Computed values

HSE03 run on Hf2SnC (R3m) finished: volume = 17.4 Å³ per atom
DFT (PBEsol) run on LiAlPb2O6 (R3) finished: formation energy = -1.63 eV per atom
vdW-DF2 run on T′-lanthanum copper oxide finished: volume = 15.7 Å³ per atom; vs observed: La2CuO4 (Cmce): volume = 13.63 Å³/atom (diffraction)
DD-r2SCANH run on Ti3Si4C7 (R3m), (10-10) biaxial strain, ε = +2% finished: calculated smallest direct gap = 1.869 eV
hybrid DFT (HSE06) run on Ba3La (P-6m2) finished: volume = 56.4 Å³ per atom
r2SCAN+rVV10 run on Ag2NiAl3 (P4/mmm), in the Rh2NiAl3 lattice finished: density of states within about 0.2 eV of the Fermi level = 0.166 states/eV per atom
DFT (r2SCAN) run on vanadium diphosphide (C2/m) finished: elastic Debye temperature = 731.4 K
PET-OMat-S (machine-learned potential) run on InAl2P3 (I-4m2), uniaxially strained by +3% along [001] finished: energy relative to the unstrained cell = 4.736 meV/atom, uniaxial stress, positive in tension = 2.343 GPa
DFT (PBEsol) run on WMo2 (Fmmm), in the NbMo2 lattice finished: density of states within about 0.2 eV of the Fermi level = 0.597 states/eV per atom, mean Fermi velocity = 7.051 10⁵ m/s
DFT (r2SCAN) run on ordered Cd0.75Hg0.25SbAs (R3m), (0001) biaxial strain, ε = +1.5% finished: lowest optical phonon at the zone centre (negative if imaginary) = 34.83 cm⁻¹
WC run on Nb2VRh (P4/mmm), (001) biaxial strain, ε = +3% finished: calculated band gap = 0.00 eV
SOGGA run on Y2NiZn (Fm-3m) finished: elastic Debye temperature = 299.4 K
DFT (r2SCAN) run on Mg6TiO8 (Fm-3m), uniaxially strained by -1.5% along [001] finished: energy relative to the unstrained cell = 1.587 meV/atom, uniaxial stress, positive in tension = -3.466 GPa
DFT (PBEsol) run on In3Ga2Al2Sb7 (I-4m2) finished: shear modulus (Hill average) = 25.00 GPa, Young's modulus (Hill average) = 63.84 GPa, elastic constant C11 = 85.38 GPa, elastic constant C12 = 21.68 GPa, elastic constant C13 = 36.20 GPa, elastic constant C33 = 70.52 GPa
GFN1-xTB (tight binding) run on niobium(IV) sulfide (R-3m), (0001) in-plane biaxial strain of -1.5%, no out-of-plane cell relaxation (remark: without LO-TO splitting) finished: highest zone-center phonon = 368 cm⁻¹; vs observed: unstrained NbS2 (3-layer polytype, R3m): highest zone-centre phonon = 450 cm⁻¹ (Raman spectroscopy)
DFT (r2SCAN) run on CaGe2O5 (P-1), (100) biaxial strain, ε = +2% finished: lowest optical phonon at the zone centre (negative if imaginary) = 96.85 cm⁻¹